Formula & Space group & Case & Theory & Remark & Calculated E$_{gap}$ [eV] & measured \\
\hline
MgHgS2 & R-3m & - & GW (G0W0@r2SCAN) & - & 3.11 & - \\
CaNa$_4$Sb$_2$ & No. 166 & - & HSE12 & - & 1.52 & - \\
Li2HgSiS2Se2 & Fmm2 & - & HSE06 hybrid DFT & - & 2.30 & - \\
KTaO3 & Pm-3m & +1% uniaxial strain along [110] & ωB97X & - & 8.47 & unstrained KTaO3 (Pm-3m): band gap 3.5 eV (powder, diffuse reflectance) \\
In2AlBSb4 & P-42m & - & HSE06 hybrid DFT & doubtful & 0.22 & - \\
ZnAg$_2$Au & No. 119 & - & WC & - & 0.00 & - \\
ordered Ga$_{0.5}$Al$_{0.5}$N & No. 10 & - & evGW@r2SCAN & - & 3.55 & - \\
Mn2Fe7 & P-31m & - & HSEsol & not the ground state; doubtful & 0.00 & - \\
In$_7$As$_2$Sb$_5$ & No. 160 & uniaxially strained by +0.75% along [11$\bar{2}$0] & revPBE0 & - & 0.38 & - \\
AgMgRbTe$_2$ & No. 119 & at the lattice parameters of CsMgAgTe$_2$ & HSE06 hybrid DFT & - & 2.20 & - \\
WVNb & No. 164 & shear strain of +1.8% between the [0001] and [1$\bar{1}$00] directions & HISS & doubtful: it relaxed to a cell whose proportions differ from the given one's by over 8% & 0.00 & - \\
W2GaC & R3m & -1.2% biaxial strain in the (0001) plane & vdW-DF-cx & - & 0.00 & - \\